First-principles data

compound & space group & case & method & calculated band gap [eV] & observed \\
\hline
CuPt-ordered Ga$_{0.5}$Al$_{0.5}$As & - & (11-20)-oriented surface, slab thickness = 6.0 Å & HSE06@PBE & 0.82 & - \\
Ga$_{2}$BSbAs$_{2}$ & P3m1, No. 156 & - & LDA & 0.66 & - \\
SrZn$_{3}$Cu$_{2}$ & P6/mmm, No. 191 & - & PBEsol & 0.00 & - \\
Bi$_{2}$O$_{2}$Se & I4/mmm, No. 139 & (101)-oriented surface, slab thickness = 7.4 Å & HSE06+D3(BJ) & 2.52 & - \\
Al$_{6}$C$_{3}$SeS$_{2}$ & P31m, No. 157 & (10-10)-oriented surface, slab thickness = 5.2 Å & HSEsol & 1.55 & - \\
LiGaSe$_{2}$ & P-4m2, No. 115 & - & GW (G₀W₀@PBE) & 2.48 & LiGaSe2 (Pna21): band gap 3.57 eV \\
rhombohedral MoS$_{2}$ & - & isolated sheet, 5-layer slab & non-SCC DFTB+LJ (tight binding) & 1.82 & - \\
CsCl-type LiHg & Pm-3m, No. 221 & - & r²SCAN+SOC & 0.00 & - \\
Li$_{5}$Sn$_{2}$ & R-3m, No. 166 & (0001)-oriented surface, slab thickness = 6.6 Å & PBEsol & 0.00 & - \\
Mg & Fm-3m, No. 225 & (311)-oriented surface, slab thickness = 6.8 Å & r²SCAN+D4 & 0.00 & bulk Mg (P63/mmc): band gap 0 eV (a metal, no gap) \\
body-centered tetragonal In & - & (001)-oriented surface, slab thickness = 6.9 Å & PBE+rVV10L & 0.00 & bulk In (I4/mmm): band gap 0 eV (a metal, no gap) \\
ordered Mg$_{0.8}$Zn$_{0.2}$O & C2/m, No. 12 & (100)-oriented surface, slab thickness = 4.3 Å & r²SCAN & 0.78 & - \\
pyrite-type CdSe$_{2}$ & Pa-3, No. 205 & (001)-oriented surface, slab thickness = 6.7 Å & PBE0@PBE & 2.24 & - \\
ZrS$_{2}$ & P2$_{1}$/c, No. 14 & - & rev-vdW-DF2 & 0.70 & ZrS2 (1T octahedral layered, P-3m1): band gap 1.68 eV \\
ZrO$_{2}$ & Pnma, No. 62 & (001)-oriented surface, slab thickness = 4.8 Å & PBEsol & 3.39 & bulk ZrO2 (monoclinic, P21/c): band gap 5.83 eV (direct) \\
Hf$_{3}$S$_{5}$Se & R3, No. 146 & - & r²SCAN & 1.27 & Hf3S5Se (alloy, P-3m1): band gap 1.73 eV (300 K, optical absorption edge) \\
ZnCl2 & R-3m & sheet, 4 layers & HSE06@PBE & 5.78 & - \\
HfS3 & P21/m & - & PBE0@PBE & 2.69 & optical gap 2.8 eV (ZrSe3 type, optical absorption) \\
Hf2PtNiSn2 & R3m & (11-20) surface, 8.7 Å film & r²SCAN & 0.00 & - \\
CdCl$_{2}$ & R-3m, No. 166 & isolated sheet, 2-layer slab & PBE0@PBE & 5.81 & bulk CdCl2 (R-3m): band gap 6.4 eV (single crystal, near-normal-incidence reflectance) \\
ferroelectric LiTaO$_{3}$ & R3c, No. 161 & - & WC & 3.70 & band gap 4.7 eV \\
CrFe$_{4}$B$_{2}$Si & I4/mcm, No. 140 & - & LDA & 0.00 & - \\
ordered PbSe$_{0.5}$Te$_{0.5}$ & P4/mmm, No. 123 & - & PBE & 0.22 & PbSe0.5Te0.5 (alloy, Fm-3m): band gap 0.3 eV (300 K, optical gap) \\
ordered In$_{0.5}$Ga$_{0.5}$O & R3m, No. 160 & isolated sheet, 4-layer slab & PBE+D3(BJ) & 0.00 & - \\